Computed values

## TaHf3C2N2 (R-3m)
BEEF-vdW results
theoretical bandgap energy: 0.00 eV

## LaY2B6 (R-3m), +3% biaxial strain in the (0001) plane
MS2 results
theoretical bandgap energy: 0.00 eV

## La3Pd4Ga4 (Immm)
PBEsol results
theoretical bandgap energy: 0.00 eV

## CdHgZn2Te4 (Pm), +2.4% biaxial strain in the (001) plane
HSE06 results
theoretical bandgap energy: 0.96 eV

## ordered Hf0.5Zr0.5NiSi2 (P4mm), at 4 GPa
HSE06 results
theoretical bandgap energy: 0.00 eV

## Sc4SbTe3 (Pmm2)
r2SCAN results
theoretical bandgap energy: 0.00 eV

## C18H10F6 (P-1)
HSE06+D3 results
theoretical bandgap energy: 2.22 eV

## SrCa7Ni4 (P1), +4.5% biaxial strain in the (100) plane
r2SCAN results
theoretical bandgap energy: 0.00 eV

## Ti5Co4Nb (P4/mmm)
OFR2 results
theoretical bandgap energy: 0.00 eV

## Ir3Ca2As4 (P4mm), cell parameters taken from Ca2Co3As4
PBEsol results
theoretical bandgap energy: 0.00 eV

## Hf2CrMn3 (R-3m)
AM05 results
theoretical bandgap energy: 0.00 eV

## PdCo2Fe4Mn (P4_2/mmc)
r2SCAN results
theoretical bandgap energy: 0.00 eV

## Al4Ga3Ba2Ge (P-4m2), under biaxial strain of +3% in the (001) plane
HSE06 results
theoretical bandgap energy: 0.00 eV

## PtCo4Ni3 (Pmm2), +2% biaxial strain in the (010) plane
HSE06 results
theoretical bandgap energy: 0.00 eV

## ordered K0.25Rb0.75LiTe (I4mm), under biaxial strain of -1.5% in the (001) plane, other dimensions fixed
HISS results
theoretical bandgap energy: 3.52 eV

## ordered Zr0.5Ti0.5PdSi (R3m)
PBEsol results
theoretical bandgap energy: 0.79 eV

## tetragonal TiCaO3 (I4/mcm)
GW (G0W0@HSE06) results
theoretical bandgap energy: 4.37 eV
lab value: TiCaO3 (Pnma): band gap 3.62 eV

## MnNi6Cu (P4/mmm)
HSE12 results
theoretical bandgap energy: 0.00 eV

## Al4NiPtRu2 (P4mm)
HSEsol results
theoretical bandgap energy: 0.00 eV

## Cr4Fe2AlGa (Pmmn)
SCAN results
theoretical bandgap energy: 0.00 eV

## PdPt2Se6 (P-31m), applied [11-20]–[1-100] shear of +2.25%
HSE06+D3(BJ) results
theoretical bandgap energy: 0.00 eV

## ZrO2 (Pbcn)
HSE06 results
theoretical bandgap energy: 5.99 eV
lab value: ZrO2 (phase not stated): band gap 5.8 eV

## C24H10F24N10Ir2 (P-1)
HSE06 results
theoretical bandgap energy: 4.30 eV

## 27H-SiC (P3m1), under biaxial strain of +1% in the (0001) plane
HSE06 results
theoretical bandgap energy: 2.82 eV
lab value: unstrained SiC (phase not stated): band gap 2.3 eV (298 K, one of two polymorphs)

## ReTi2Se2Te4 (P3m1)
HSE12s results
theoretical bandgap energy: 0.00 eV

## ordered Ta0.25Nb0.75P2 (P1)
GAM results
remark: doubtful: it relaxed to a cell whose proportions differ from the given one's by over 8%
theoretical bandgap energy: 0.00 eV

## ZnFe2Si (P4/mmm), ε_[001] = +3%, uniaxial
PBEsol+DMFT results
theoretical bandgap energy: 0.00 eV

## Ga3AuZr2 (R-3m), under biaxial strain of +2.4% in the (11-20) plane, other dimensions fixed
HSE06 results
theoretical bandgap energy: 0.00 eV

## Ru6AgPt (P4/mmm), cell parameters taken from PtAgCu6
HSE06 results
theoretical bandgap energy: 0.00 eV

## AlZn4Ag5 (P4/mmm)
r2SCAN+SOC results
theoretical bandgap energy: 0.00 eV

## Mn6S4SeTe (Cm), ε_[001] = +1%, uniaxial
HSE06 results
remark: not the ground state
theoretical bandgap energy: 1.33 eV

## IrBa2O4 (I4/mmm), under biaxial strain of +0.8% in the (100) plane
HSE06 results
theoretical bandgap energy: 0.00 eV
lab value: IrBa2O4 (I4/mmm): band gap 0.11 eV (film, 295 K, optical absorption edge)